DFT results

Calculations on TiCuSi [#194] with HSE12s yield a density of states within about 0.2 eV of the Fermi level of 0.293 states/eV per atom, a shear modulus (Hill average) of 88.57 GPa, a Young's modulus (Hill average) of 223.9 GPa, an elastic constant C11 of 294.5 GPa, an elastic constant C12 of 110.2 GPa and an elastic constant C13 of 98.75 GPa.
Calculations on a free-standing 2D crystal of WMoS3Te (under an in-plane biaxial strain of +0.8%) with GGA-PBEsol yield a mean electron effective mass of 0.47 electron masses.
Calculations on InVO4-V ((100)-plane biaxial strain: +1%) with r2SCAN meta-GGA yield a computed band gap of 1.93 eV.
Calculations on MgZnGa [P63/mmc] with r²SCAN+SOC yield a density of states within about 0.2 eV of the Fermi level of 0.295 states/eV per atom.
Calculations on MgSiO3 [P21/c] (+1% biaxial strain in the (100) plane) with DD-PBE0 yield a computed smallest direct gap of 8.490 eV. Measurements on unstrained MgSiO3 (enstatite, Pbca) find a band gap of 8.8 eV (300 K, normal-incidence specular reflectance).
With MACE-MPA-0 (machine-learned potential), we obtain for RbAuI4O12 [#5] a volume of 18.4 Å³ per atom. In experiments on RbAuI4O12 (C2), the volume is 16.34 Å³/atom (293 K, diffraction).
Calculations on Mg2Mn2S3Te [#8] (120° spiral spin structure) with HSE06 hybrid DFT yield a net magnetic moment of 0.00 μB per atom.
Calculations on AgAu5Cu [Imm2] with HSE06 hybrid DFT yield a density of states within about 0.2 eV of the Fermi level of 0.222 states/eV per atom.
Calculations on Mn [#225] (at 10 gigapascals) with DFT-LDA yield a volume of 9.8 Å³ per atom. Experiment gives Mn (I-43m) at ambient pressure a volume of 12.21 Å³/atom (298 K, diffraction).
With OFR2, we obtain for A15 Nb3Si ((001)-plane biaxial strain: -0.75%) a density of states within about 0.2 eV of the Fermi level of 1.295 states/eV per atom, an energy relative to the unstrained cell of 1.979 meV/atom and a mean in-plane stress, positive in tension of -2.595 GPa.
With r2SCAN meta-GGA, we obtain for Ni3AlS4 [#121] a density of 4.160 g/cm³, a mean distance to the nearest neighbour of 2.195 Å, a lattice constant a of 5.081 Å, a lattice constant c of 10.24 Å and a mean distance from the Ni site to its 4 nearest neighbours of 2.183 Å.
With r²SCAN+D3(BJ)-ATM+SOC, we obtain for Pd2AsTe [#187] a volume of 19.4 Å³ per atom.
With r2SCAN meta-GGA, we obtain for MnNiV2O7 [#5] (-4.5% [001] uniaxial strain) (remark: not the ground state) a volume of 11.9 Å³ per atom.
Calculations on Ag2MnGeSe4 [I-42m] with GGA-PBEsol yield a formation energy of -0.17 eV per atom.
With HSE06 hybrid DFT, we obtain for Ca2LaPt2PdPb3 [#38] a density of states within about 0.2 eV of the Fermi level of 0.467 states/eV per atom.
Calculations on Sr3Bi2Se4Te2 [#166] with r²SCAN+D4 yield a formation energy of -1.43 eV per atom.